tetragonal Ti4MoSiSb2 (space group No. 140) by r2SCAN (remark: the magnetic order is undecided) => largest local moment 0.11 Bohr magnetons, μ0M 0.05 T, absolute DOS spin polarization at EF 7 %, energy gain of the FM state over the most stable alternative spin configuration 2 meV per magnetic atom
cubic PuRhBi (space group No. 216) by r2SCAN (remark: the magnetic order is undecided) => largest local moment 4.64 Bohr magnetons, μ0M 0.00 T, absolute DOS spin polarization at EF 0.0 %, energy gain of the FM state over the most stable alternative spin configuration -1 meV per magnetic atom
cubic Ba2CaBiO6 (space group No. 225) by r2SCAN => largest local moment 0.17 Bohr magnetons, μ0M 0.07 T, absolute DOS spin polarization at EF 100 %, energy gain of the FM state over the most stable alternative spin configuration 9.2 meV per magnetic atom
tetragonal Ba2Ir2BBr2 (space group No. 139) by r²SCAN+rVV10 (remark: the magnetic order is undecided) => largest local moment 0.12 Bohr magnetons, μ0M 0.02 T, absolute DOS spin polarization at EF 41 %, energy gain of the FM state over the most stable alternative spin configuration 2 meV per magnetic atom
orthorhombic NdMgSn (space group No. 62) by r2SCAN (remark: 4f moments left out) => largest local moment 0.26 Bohr magnetons, μ0M 0.10 T, absolute DOS spin polarization at EF 26 %, energy gain of the FM state over the most stable alternative spin configuration 21 meV per magnetic atom [experimental value: NdMgSn (I4/mmm): ordered moment 3.4 μB (for Nd, 2 K, neutron powder diffraction)]
cubic Ba2La6Sb7 (space group No. 225) by r2SCAN => largest local moment 0.03 Bohr magnetons, μ0M 0.02 T, absolute DOS spin polarization at EF 3 %, energy gain of the FM state over the most stable alternative spin configuration 36 meV per magnetic atom
orthorhombic CoGe (space group No. 62) by r2SCAN => largest local moment 1.02 Bohr magnetons, μ0M 0.00 T, energy gain of the FM state over the most stable alternative spin configuration -55 meV per magnetic atom
tetragonal Ca2FeO3Br (space group No. 129) by r²SCAN+U+rVV10 => largest local moment 3.76 Bohr magnetons, μ0M 0.00 T, energy gain of the FM state over the most stable alternative spin configuration -224 meV per magnetic atom